DFT results

Ba3Au (#62) by r2SCAN meta-GGA => volume 48 A^3/atom
C7H7NO6Sr (#2) by r2SCAN+rVV10 => volume 10 A^3/atom [experimental value: volume = 10.44 Å³/atom (293 K, diffraction)]
HfTaNb3 (#63) by r2SCAN meta-GGA => volume 19 A^3/atom
RbTl2UTe4 (#10) by r2SCAN+rVV10 => volume 37 A^3/atom
BaIn3Bi (#107) by r2SCAN+rVV10 => volume 32 A^3/atom
K2NaYI6 (#146) by r2SCAN+rVV10 => volume 42 A^3/atom
SrEuMnSe3 (Cmcm) by r2SCAN+rVV10 => volume 27 A^3/atom
LaGdO2I2 (P4mm) by r2SCAN+rVV10 => volume 25 A^3/atom